When Ta3Ti3BSi2 [P31m] (2 + 2 superlattice) is calculated with GGA-PBE, the density is 9.207 g/cm³, the mean distance to the nearest neighbour is 2.521 Å, the lattice constant a is 6.797 Å, the lattice constant c is 6.792 Å, the mean distance from Ti to its 2 nearest neighbours is 2.497 Å and the mean distance from Ta to its 2 nearest neighbours is 2.540 Å.
When Zn4TeSeS2 [Cm] (1 + 1 superlattice) is calculated with r²SCAN, the hole mass (harmonic mean over directions) is 0.362 m_e.
When full-Heusler Co<sub>2</sub>MnSb is calculated with GGA-PBEsol, the density of states within about 0.4 eV of the Fermi level is 0.485 states/eV per atom, the spin polarisation near the Fermi level is 2.86 % and the largest spin moment on one atom is 3.423 μB.
When a free-standing 2D crystal of ZrSSe (bilayer, 180° twist, Se on top of S) is calculated with r²SCAN (remark: doubtful), the electron affinity is 5.21 eV.
When SnGeTe2 [P3m1] (3 + 3 superlattice) is calculated with PET-OMat-S (machine-learned potential), the volume is 30.8 Å³ per atom.
When cubic CsPbF<sub>3</sub> [Pm-3m, no. 221] is calculated with LDA, the energy of formation is -2.62 eV per atom.
We ran revPBE on TaVC<sub>2</sub> [Imm2, no. 44] and found that its density of states within about 0.4 eV of the Fermi level is 0.812 states/eV per atom.
When NaAgCl<sub>2</sub> [Pmmn, no. 59] ((2,2) superlattice) is calculated with GGA-PBEsol, the bulk modulus is 37 GPa.
We ran r²SCAN on A15 Nb3Pt [Pm-3n] and found that its volume is 17.3 Å³ per atom. In the lab, it shows a volume of 17.13 Å³/atom (diffraction).
We ran HSEsol on a free-standing 2D crystal of SbGaSe<sub>2</sub>S (bilayer, parallel stacking, Se over S) (remark: doubtful: it includes the strain energy of another functional's geometry) and found that its binding energy of the two layers is 0.002 J/m².
We ran LDA on Ti<sub>6</sub>BSi<sub>2</sub> [P-62m, no. 189] (remark: doubtful: it includes the strain energy of another functional's geometry) and found that its energy of formation is -0.68 eV per atom.
When In<sub>6</sub>N<sub>2</sub>P<sub>2</sub>SbAs [P3m1, no. 156] ((1,1) superlattice) is calculated with GGA-PBE, the volume is 24.6 Å³ per atom.